Computed values

Task: estimate the DFT (PBEsol) result for Pd₄Sb₄TeSe₃ (space group No. 146).
Answer: energy of formation -0.43 eV/atom

Task: estimate the DFT (PBE) result for NbSiC₂ (space group No. 160).
Answer: energy of formation 0.10 eV/atom

Task: estimate the MACE-MPA-0 (machine-learned potential) result for Al₂In₂HgCdO₈ (space group No. 6).
Answer: energy of formation -1.90 eV/atom

Q: What does PET-OMAD-S (machine-learned potential) give for Cd2HgZn2Se3S2 (space group Cm)?
A: The energy of formation is -0.56 eV/atom.

Q: What does PET-MAD-S 1.6 (machine-learned potential) give for Mg₂GeSnN₄ (space group No. 7)?
A: The energy of formation is -0.64 eV/atom.

Q: What does WC give for MgSiO₃ (space group No. 12) (remark: doubtful: it includes the strain energy of another functional's geometry)?
A: The energy of formation is -2.81 eV/atom.
As measured, MgSiO3 (enstatite, Pbca) has a formation enthalpy of -1548.9 kJ/mol, or -3.2107 eV/atom (298 K).

Task: estimate the DFT (PBEsol) result for Ti₂ZrHfGe₂Si₆ (space group No. 5).
Answer: energy of formation -0.59 eV/atom

Q: What does DFT (PBE) give for a sheet of BiSbTeSe2?
A: The energy of formation is -0.25 eV/atom.

Q: What does SevenNet-0 (machine-learned potential) give for a 2D sheet of MnPSe₃ (space group No. 12) (1 monolayer) (remark: doubtful: it includes the strain energy of another functional's geometry)?
A: The energy of formation is -0.28 eV/atom.

Q: What does revPBE give for MgGeO3 (space group C2/m) (remark: doubtful: it includes the strain energy of another functional's geometry)?
A: The energy of formation is -1.87 eV/atom.
In experiments on MgGeO3 (phase not stated), the formation enthalpy is -1208.3 kJ/mol (298 K).

Task: estimate the MACE-MPA-0+D3(BJ) (machine-learned potential) result for Sr2ZrTiO6 (space group P4/m).
Answer: energy of formation -3.41 eV/atom

Task: estimate the DFT (PBEsol) result for Fe3Ni2 (space group R-3m).
Answer: energy of formation 0.06 eV/atom

Task: estimate the PBE+D3(BJ) result for Ga2AlPAs2 (space group P3m1) (remark: doubtful: it includes the strain energy of another functional's geometry).
Answer: energy of formation -0.38 eV/atom

Q: What does PBEsol+D3 give for Al₂Ga₃In₅Sb₁₀ (space group No. 6) (remark: doubtful: it includes the strain energy of another functional's geometry)?
A: The energy of formation is -0.08 eV/atom.

Task: estimate the DFT (PBE) result for Ni₂CoSi₆ (space group No. 164) (remark: doubtful: it includes the strain energy of another functional's geometry).
Answer: energy of formation -0.38 eV/atom

Task: estimate the PET-MAD-S 1.6+D3(BJ) (machine-learned potential) result for a 2D sheet of Sb₂SSeTe (space group No. 160) (1 monolayer).
Answer: energy of formation -0.14 eV/atom

Task: estimate the PBE+D4 result for AuAgIn (space group F-43m) (remark: doubtful: it includes the strain energy of another functional's geometry).
Answer: energy of formation -0.02 eV/atom

Q: What does DFT-LDA give for Cd₂SeTe (space group No. 31) (remark: doubtful: it includes the strain energy of another functional's geometry)?
A: The energy of formation is -0.41 eV/atom.

Task: estimate the DFT (r2SCAN) result for Ti2CN (space group Cmmm).
Answer: energy of formation -1.55 eV/atom

Q: What does DFT-LDA give for Ga₃P₂As (space group No. 156)?
A: The energy of formation is -0.38 eV/atom.

Task: estimate the DFT (PBEsol) result for Rb₂N₂O₃Se₃ (space group No. 6).
Answer: energy of formation -0.50 eV/atom

Task: estimate the r2SCAN+D3(BJ) result for a 2D sheet of PtHfS₂Se₂ (space group No. 6) (1 monolayer).
Answer: energy of formation -0.94 eV/atom

Q: What does PBE+D3(BJ) give for SbAsI₆ (space group No. 146)?
A: The energy of formation is -0.61 eV/atom.

Q: What does SevenNet-l3i5+D3(BJ) (machine-learned potential) give for BiAgSCl₂ (space group No. 63)?
A: The energy of formation is -0.73 eV/atom.

Task: estimate the DFT-LDA result for Ca2As5P (space group Cm) (remark: doubtful: it includes the strain energy of another functional's geometry).
Answer: energy of formation -0.59 eV/atom

Q: What does MACE-MPA-0 (machine-learned potential) give for Hf3C2N (space group I4/mmm)?
A: The energy of formation is -1.35 eV/atom.

Task: estimate the PET-MAD-S 1.6 (machine-learned potential) result for SnGeSi₁₄ (space group No. 38).
Answer: energy of formation 0.04 eV/atom

Task: estimate the DFT (PBE) result for SnZrSe₄ (space group No. 74).
Answer: energy of formation -0.78 eV/atom

Task: estimate the PBE+D3(BJ) result for a 2D sheet of NbTaPdS₆ (space group No. 8) (1 monolayer).
Answer: energy of formation -0.84 eV/atom

Q: What does DFT-LDA give for rutile RhO₂ (remark: doubtful: it includes the strain energy of another functional's geometry)?
A: The energy of formation is -1.11 eV/atom.
In experiments on it, the formation enthalpy is -245 kJ/mol (extrapolated from measurements at 850 to 1,050 K, at 298 K, from a solid-state electrochemical cell's emf).

Q: What does r2SCAN+rVV10 give for GaIn₂B₃N₆ (space group No. 174) (remark: doubtful: it includes the strain energy of another functional's geometry)?
A: The energy of formation is -0.40 eV/atom.

Q: What does DFT (PBEsol) give for SnHfSiO6 (space group P2)?
A: The energy of formation is -2.44 eV/atom.